First-principles data

crystal  space group  case  functional  average volume per atom [Å3/atom]  observed
CuFeCl4  I-4  -  r2SCAN+U  25  -
WZ gallium(III) arsenide  -  -  r2SCAN+rVV10  22  GaAs (F-43m): volume 22.59 Å³/atom (diffraction)
ThCl4 (thorium(IV) chloride)  I422  -  r2SCAN+rVV10  25  ThCl4 (I41/amd): volume 26.88 Å³/atom (diffraction)
KMgAs  P63/mmc  -  HSEsol  29  -
Au1 Li1 Na1 Sb1  Pmmn  -  r2SCAN+rVV10  23  -
NdAlO2S  Pmmn  -  GGA-PBE  17  -
Mn7 O16 Si1  P2/c  -  r2SCAN+U  9  -
B2 La3 Rh3  P-62m  no spin  r²SCAN  21  -
Al1 Ni6 Ti1  P4/mmm  -  r²SCAN  11  -
zabuyelite (lithium carbonate)  C2/c  -  HSE  10  volume 9.74 Å³/atom (diffraction)
Cs2PdCl4  Cmce  -  r2SCAN+rVV10  31  Cs2PdCl4 (P4/mmm): volume 36.76 Å³/atom (diffraction)
F6 Mn1 Pd1  R-3  -  r²SCAN  12  -
Sb4 V5  I4/m  no spin  r²SCAN  19  -
NaAuF6  Fm-3m  -  r²SCAN  18  -
Ag1 La1 O2  P63/mmc  -  r2SCANh  19  -
Cu2WS4 (copper tungsten sulfide)  I-42m  -  HSE  25  -
N5 Sc1 Ti3  Cm  -  r2SCAN+rVV10  11  -
Cs2MoCl6 (cesium hexachloromolybdate(IV))  I4/mmm  -  r2SCAN+U+rVV10  30  Cs2MoCl6 (Fm-3m): volume 29.58 Å³/atom (293 K, diffraction)
La1 Re1 Rh2 Si2  Cmmm  -  r²SCAN  17  -
Ir1 Li3 O4  P-1  -  r²SCAN  9  -
Ba2 Co1 Cu2 O2 S2  I4/mmm  -  r²SCAN  17  -
Li1 O3 Pa1  P63/mmc  -  r²SCAN  12  -
As1 H1 Mn1 O3  Cc  -  BEEF-vdW  13  -
Mo2O5 (molybdenum(V) oxide)  Cmmm  -  r2SCAN+U  13  -
PaCoSbAs  P4/nmm  -  GGA-PBE  20  -
Li3 O10 Si2 V2  Cm  -  r2SCAN+U  11  -
Be2 N4 U1 Zr1  I-4  -  r²SCAN  11  -
K1 O6 Sb1 W1  Ima2  -  r²SCAN  15  -
Br2 I3 Ta1  P-62c  -  optB86b-vdW  42  -
B6 Mo2 V1  R-3m  -  r²SCAN  9  -
Be1 F6 Ni2  P42/mnm  -  r²SCAN  10  -
Br4 Fe1 Mg1  R-3m  -  r2SCAN+rVV10  26  -